Simulation summary

formula & space group & case & method & remark & result & lab value \\
\hline
GeSiCSn & Pmm2 & - & DFT-r2SCAN & - & DOS near E$_F$ (about ±0.2 eV) 0.265 states/eV per atom; mean Fermi velocity ⟨v$_F$⟩ 8.555 10⁵ m/s & - \\
FeCoNi & P3m1, #156 & - & DFT-PBEsol & - & net magnetic moment μ 1.53 μB per atom & Fe0.3333Co0.3333Ni0.3333 (alloy, Fm-3m): saturation moment per atom = 1.7 μB (5 K, SQUID magnetometry) \\
In$_4$S$_2$SeTe & P3m1, no. 156 & (0001) plane strained biaxially by +1.5% & PBE+D3(BJ) & - & strain energy 2.758 meV/atom; mean in-plane stress σ$_∥$ (positive = tensile) 0.984 GPa & - \\
Ni$_5$Zn$_4$Sn & P4/mmm, #123 & - & DFT-PBE & - & DOS near E$_F$ (about ±0.2 eV) 0.527 states/eV per atom & - \\
Mg2SSe & P3m1 & at 2 GPa & DFT-PBE & - & volume strain ε$_V$ -3.649 % & - \\
Ga$_2$AlB$_3$N$_6$ & P3m1, #156 & - & r2SCAN+D3(BJ) & - & atomic volume 9.9 Å3/atom & - \\
Pb$_2$ZrSnO$_6$ & P4mm, #99 & pressurized to 7.5 GPa & DFT-PBEsol & - & enthalpy with the Fm$\bar{3}$m phase taken as zero -5.02 meV/atom & - \\
Fe2NiB & I-4 & +1.5% biaxial strain in the (001) plane & DFT-PBEsol & - & cell parameter a 8.528 Å; c lattice constant 4.104 Å; theoretical density 8.064 g/cm3; mean nearest-neighbor separation 2.108 Å; shortest bond length from Ni to its first coordination sphere 2.085 Å; distance from nickel to the furthest atom in its first coordination sphere 2.679 Å & - \\
SnSi$_4$C$_5$ & P3m1, #156 & uniaxially strained by +3% along [1$\bar{1}$00] & TPSS & - & hole conductivity effective mass (directional harmonic mean) 0.578 mₑ & - \\
ScInN$_2$ & I4$_1$/amd, #141 & - & DFT (LDA) & - & atomic volume 11.6 Å3/atom & - \\
CuAu-type NiPt & - & - & DFT-PBEsol & - & theoretical density 16.51 g/cm3; mean nearest-neighbor separation 2.561 Å; cell parameter a 3.086 Å; c lattice constant 2.681 Å; average of the 8 shortest interatomic distances from the Pt site 2.561 Å & - \\
Cd$_4$HgZnS$_6$ & Cm, #8 & - & DFT-PBE & - & theoretical minimum direct energy gap 0.788 eV & - \\
1T-VTe$_2$ & P$\bar{3}$m1, #164 & - & DFT-PBEsol & - & DOS near E$_F$ (about ±0.2 eV) 0.737 states/eV per atom; mean Fermi velocity ⟨v$_F$⟩ 3.164 10⁵ m/s; spin polarisation near the Fermi level -0.53 %; largest local magnetic moment (spin contribution) 0.556 μ_B & - \\
Mo$_2$S$_3$Se & P2$_1$/m, #11 & uniaxially strained by +1.5% along [010] & PBE+D3(BJ) & doubtful & conduction-band effective mass 0.89 mₑ & - \\
Heusler YAu$_2$In & Fm$\bar{3}$m, #225 & - & DFT-r2SCAN & - & atomic volume 21.0 Å3/atom & volume = 20.47 Å³/atom (diffraction) \\
Na$_3$LiNb$_4$O$_{12}$ & C2, #5 & - & HSE06@PBE & - & theoretical minimum direct energy gap 5.883 eV & - \\
Zn$_4$Se$_3$Te & P3m1, #156 & - & DFT-PBEsol & - & atomic volume 23.8 Å3/atom & - \\
LaTeCl & P6$_3$mc, #186 & - & PET-MAD-S 1.6+D3(BJ) (machine-learned potential) & - & bulk modulus K 46 GPa & - \\
CoIr3Sn4 & R3 & - & DFT-r2SCAN & - & density of states at the Fermi level 0.184 states/eV per atom & - \\
MnRhNiSn & F$\bar{4}$3m, #216 & (111) biaxial strain, ε = +2% & revPBE & - & DOS near E$_F$ (about ±0.2 eV) 0.752 states/eV per atom; mean Fermi velocity ⟨v$_F$⟩ 4.102 10⁵ m/s; spin polarisation near the Fermi level -33.92 %; largest local magnetic moment (spin contribution) 3.674 μ_B & - \\
YCrO$_3$ & Pnma, #62 & - & DFT-HSE06 & not the ground state & theoretical VBM–CBM gap 4.06 eV & - \\
CoAgSi$_2$ & Pmn2$_1$, #31 & - & DFT-PBEsol & - & DOS near E$_F$ (about ±0.2 eV) 0.403 states/eV per atom & - \\
In3Al2GaSe6 & - & sheet, +2.25% biaxial strain in its plane & PBEsol+D3(BJ) & doubtful & E$_{vac}$ − E$_{CBM}$ 4.41 eV & - \\
Si & Ia$\bar{3}$, #206 & - & DFT-PBEsol & doubtful & arithmetic mean of the Voigt and Reuss shear moduli 60.86 GPa; modulus of elasticity (Hill average) 149.5 GPa; isotropic Poisson ratio (VRH) 0.229; calculated Vickers hardness (empirical relation) 9.189 GPa; polycrystalline P-wave velocity 8.165 km s⁻¹; polycrystalline transverse sound velocity 4.844 km s⁻¹ & Si (Fd-3m): shear modulus = 68.1 GPa (Voigt average of single-crystal constants), Young's modulus = 170 GPa, Poisson's ratio = 0.23 (substrate, approximate), microindentation hardness = 1150 kgf/mm², or 11.28 GPa, longitudinal speed of sound = 8430 m/s; Si (diamond, Fd-3m): transverse speed of sound = 5845 m/s (298 K) \\
SnSi$_3$O$_8$ & P2/m, #10 & uniaxially strained by -1.5% along [001] & PET-OMAD-S (machine-learned potential) & - & strain energy 1.530 meV/atom; σ (uniaxial, tension positive) -3.726 GPa & - \\
Tl3AsSe3 & R3m & - & DFT-HSE06 & - & theoretical VBM–CBM gap 1.30 eV & band gap = 1.3 eV \\
Sr$_2$HfZrO$_6$ & P4/mmm, #123 & - & DFT-PBEsol & - & theoretical density 6.447 g/cm3; mean nearest-neighbor separation 2.222 Å; cell parameter a 4.114 Å; c lattice constant 8.231 Å; average of the 12 shortest interatomic distances from the Sr site 2.910 Å & - \\
PbSnMgS$_3$ & I4mm, #107 & - & PET-OMAD-S (machine-learned potential) & - & lowest q = 0 optical phonon frequency ν$_{opt}$ (minus sign if imaginary) -43.02 cm-1 & - \\
Ta$_2$Nb$_2$VN$_5$ & Imm2, #44 & - & PET-OMAD-S (machine-learned potential) & without LO-TO splitting & maximum zone-center phonon frequency (no LO-TO splitting) 631 cm-1 & - \\
CdMnO$_3$ & I4/mcm, #140 & - & DFT-PBEsol & - & formation enthalpy -1.43 eV per atom & - \\
C$_3$Si$_2$ & R3m, #160 & (11$\bar{2}$0) biaxial strain, ε = -1% & DFT (LDA) & - & strain energy 3.548 meV/atom; mean in-plane stress σ$_∥$ (positive = tensile) -6.137 GPa & - \\
Zn$_2$SnGeO$_6$ & R3, #146 & (0001) biaxial strain, ε = -1.6% & DFT-PBEsol & - & conduction-band effective mass 0.21 mₑ & - \\